MgGa<sub>2</sub>Se<sub>2</sub>Te<sub>2</sub> (#5) by DFT-HSE06 -> lattice constant a 8.342 Å, lattice constant b 11.25 Å, lattice constant c 5.928 Å, density 4.713 g/cm³, mean distance to the nearest neighbour 2.512 Å, β of the conventional cell 133.0 °
CsHO (#62) by WC (remark: doubtful: it includes the strain energy of another functional's geometry) -> formation energy -1.46 eV per atom; vs observed: CsHO (Cmcm): formation enthalpy -97.2 kcal/mol, or -1.41 eV/atom (298 K)
BiSeI (#11), sheet, layer count 3 by PBEsol+D3(BJ) -> electron affinity 4.72 eV; vs observed: BiSeI (Pnma): electron affinity 4.1 eV (film, UPS ionisation energy minus the measured optical gap)
Mn<sub>4</sub>InCo<sub>7</sub>Si<sub>4</sub> (#227), far configuration by HSEsol -> density of states within about 0.4 eV of the Fermi level 0.196 states/eV per atom, spin polarisation near the Fermi level 28.63 %, net spin moment of the cell 46.21 μB, largest spin moment on one atom 3.710 μB
Pt<sub>3</sub>NiCuAl<sub>3</sub> (#146), Pt<sub>Ni</sub><sup>0</sup> defect, pure-element reservoirs, 32-atom supercell by DFT-HSE06 (remark: doubtful: it includes the strain energy of another functional's geometry) -> formation energy -1.00 eV
MgTm(110) surface (#221), slab thickness = 5.4 Å by DFT-PBEsol -> mean distance to the nearest neighbour 3.233 Å, distance between the film's outermost nuclei 3.009 Å, shortest distance between two atoms 3.233 Å
Sc<sub>4</sub>CN(010) surface (#12), slab thickness = 6.5 Å by DFT-r2SCAN -> density of states within about 0.2 eV of the Fermi level 0.914 states/eV per atom
ZrS<sub>3</sub> (#11), sheet, layer count 2 by rev-vdW-DF2 -> electron affinity 5.06 eV